First-principles data

1. wurtzite GaN (P63mc), +3.6% biaxial strain in the (0001) plane, other dimensions held: GFN1-xTB (tight binding) (remark: without LO-TO splitting) highest optical phonon frequency at Γ 433 cm-1; vs lab value: unstrained GaN (P63mc): highest zone-centre phonon 692 cm⁻¹ (300 K, inelastic x-ray scattering)
2. HfTi2TaSi4 (Pmmm): MACE-MPA-0 (machine-learned potential) (remark: without LO-TO splitting) highest optical phonon frequency at Γ 371 cm-1
3. ordered Ge<sub>0.25</sub>Si<sub>0.75</sub> (No. 160), +1% biaxial strain in the (0001) plane: GFN1-xTB (tight binding) (remark: without LO-TO splitting) highest optical phonon frequency at Γ 426 cm-1; vs lab value: Ge0.25Si0.75 (diamond-type random alloy, Fd-3m): highest zone-centre phonon 502 cm⁻¹ (film, 300 K, Raman scattering)
4. HfGeO<sub>4</sub> (No. 115): DFT-PBE (remark: without LO-TO splitting) highest optical phonon frequency at Γ 717 cm-1
5. dyscrasite (Ag<sub>3</sub>Sb) (No. 25): PET-OMat-S (machine-learned potential) (remark: without LO-TO splitting) highest optical phonon frequency at Γ 132 cm-1
6. TiGe (No. 216): DFT-PBEsol (remark: without LO-TO splitting) highest optical phonon frequency at Γ 253 cm-1
7. CsNiCl3-type CsCdBr<sub>3</sub>: DFT-PBEsol (remark: without LO-TO splitting) highest optical phonon frequency at Γ 182 cm-1
8. zincblende GaP, +2% uniaxial strain along [110], other dimensions held: DFT (LDA) (remark: without LO-TO splitting) highest optical phonon frequency at Γ 364 cm-1; vs lab value: unstrained GaP (F-43m): highest zone-centre phonon 364.2 cm⁻¹ (far-infrared ellipsometry)